DFT results

- BaAlBO3F2 [P-62c, hexagonal]: SevenNet-l3i5 (machine-learned potential) volume 13 Å³/atom [experiment: BaAlBO3F2 (P63/m): volume 12.12 Å³/atom (diffraction)]
- Ba2TiSnO6 [Pmm2, orthorhombic], (001) in-plane biaxial strain of -1.5%: DFT-PBE maximum distance from Ti to its first-shell neighbors 2.028 Å, lattice strain Δd/d0 of the (001) planes 1.437 %
- B2 TiRu [Pm-3m], -1.6% biaxial strain in the (001) plane: PET-OMAD-S (machine-learned potential) ΔE vs. the undeformed cell 10.20 meV per atom, ⟨σ∥⟩ (tension positive) -7.367 GPa
- hexagonal tungsten disilicide [P6222, hexagonal], (0001) in-plane biaxial strain of +2.4%: HSEsol calculated minimum direct energy gap 0.916 eV